DFT results

NiCo₂Si₆ (101̄0) [P3̄m1, trigonal], film thickness 6.6 Å; GGA-PBE; density of states within about 0.2 eV of the Fermi energy: 0.517 states/eV per atom
zincblende InP, As(P), substituted fraction x = 1/16; GGA-PBE; a-axis length: 5.960 Å; doped-site bond distance d_avg, averaged over the 4 nearest neighbours: 2.645 Å; volumetric strain based on volume per atom: 0.688 %
BiSbSe₃, As(Bi) in a sheet, substituted fraction x = 1/7; HSE06@PBE; computed widest DOS gap near the Fermi level E_F: 1.174 eV; computed HOMO-LUMO energy gap ΔE_HL: 1.174 eV
In3P2As [P-3m1], neutral In vacancy (next to 3 As and 3 P), 24-atom cell; LAK (remark: doubtful); density of states within about 0.4 eV of the Fermi energy: 0.499 states/eV per atom
TiZrO₄ (110) [C2/m, monoclinic], film thickness 7.3 Å; SevenNet-0+D3(BJ) (machine-learned potential); E_surf: 0.80 J m⁻²
Ge2SbAlTe5 [P3m1], neutral Al-on-Te antisite (next to 3 Al and 3 Ge), 36-atom cell; rev-vdW-DF2; computed HOMO-LUMO energy gap ΔE_HL: 0.000 eV
ZrHf₂C₃ (001) [Immm, orthorhombic], film thickness 19.8 Å; GGA-PBE; mean NN distance: 2.287 Å; film thickness t from the outermost nuclear positions: 18.07 Å; shortest interatomic contact: 2.180 Å
MoWO₄ [Cm, monoclinic]; PBE+D3(BJ); heat of formation: -1.91 eV per atom
BiSb₃Te₆ [R3m, rhombohedral]; PBE+D3(BJ); a-axis length: 4.303 Å; c lattice constant: 59.58 Å
HfZrO4 [Cmmm], Y substituting for Zr, 1 in 4; PET-OMat-S (machine-learned potential); energy of substitution: 2.26 eV
rock-salt HgTe [Fm-3m]; r2SCAN meta-GGA; density of states within about 0.4 eV of the Fermi energy: 0.485 states/eV per atom
Mo₃W (010) [Cmmm, orthorhombic], film thickness 6.7 Å; DFT-LDA (remark: doubtful); density of states within about 0.2 eV of the Fermi energy: 0.889 states/eV per atom
InBi₂SbTe₃Se₃ [Cm, monoclinic]; PBE+D3(BJ); V/N: 29.8 Å³/atom
BaS2 [C2/c], (010) surface, 7.2 Å film; HSE06@PBE; computed minimum direct band gap: 2.220 eV
IrLaSi₃ [I4mm, tetragonal], Al(Si) (5-fold site), 3.7% Al doping; SCAN; density of states within about 0.4 eV of the Fermi energy: 0.298 states/eV per atom
MoW [Cmmm, orthorhombic]; vdW-DF-cx; density of states within about 0.2 eV of the Fermi energy: 0.539 states/eV per atom
Ti₂Hf₃N₅ [R3̄m, rhombohedral], C(N) (site 2 of 3), 6.67% C doping; GGA-PBE; a-axis length: 3.153 Å; c lattice constant: 38.17 Å; doped-site bond distance d_avg, averaged over the 6 nearest neighbours: 2.252 Å; volumetric strain based on volume per atom: 0.523 %
Al₂ScGa₃N₆ (101̄0) [P31m, trigonal], film thickness 14.6 Å; GGA-PBE; mean NN distance: 1.909 Å; film thickness t from the outermost nuclear positions: 13.20 Å; shortest interatomic contact: 1.797 Å
Bi₃SbTe₆ [Cm, monoclinic], isolated sheet, layer number N = 1; PBE+D3(BJ); energy of cleavage: 0.45 J m⁻²
antifluorite Li₂Se (111) [Fm3̄m, cubic], film thickness 3.4 Å; GGA-PBEsol; E_surf: 0.36 J m⁻²
Ni₂SiGe (010) [Pmc2₁, orthorhombic], film thickness 11.3 Å; GGA-PBE (remark: doubtful: it includes the strain energy of another functional's geometry); E_surf: 1.93 J m⁻²
NbCr₃Ta₂C₆ [Pmmm, orthorhombic]; rSCAN; computed bandgap: 0.00 eV
Hf₂AsO₂Br [P2₁, monoclinic]; MACE-MPA-0+D3(BJ) (machine-learned potential); polycrystalline shear modulus in the Voigt-Reuss-Hill approximation: 42.77 GPa; Hill Young's modulus E_H: 115.4 GPa; highest phonon frequency at q = 0 for the cell used in the calculation: 493.8 cm^-1; Poisson's ratio (Hill): 0.349; speed of sound (longitudinal, polycrystalline): 4.446 km s⁻¹; polycrystalline shear wave velocity: 2.143 km s⁻¹
BaFe2S3 [Cmcm]; GGA-PBE; V/N: 20.2 Å³/atom [expt.: volume 21.70 Å³/atom (diffraction)]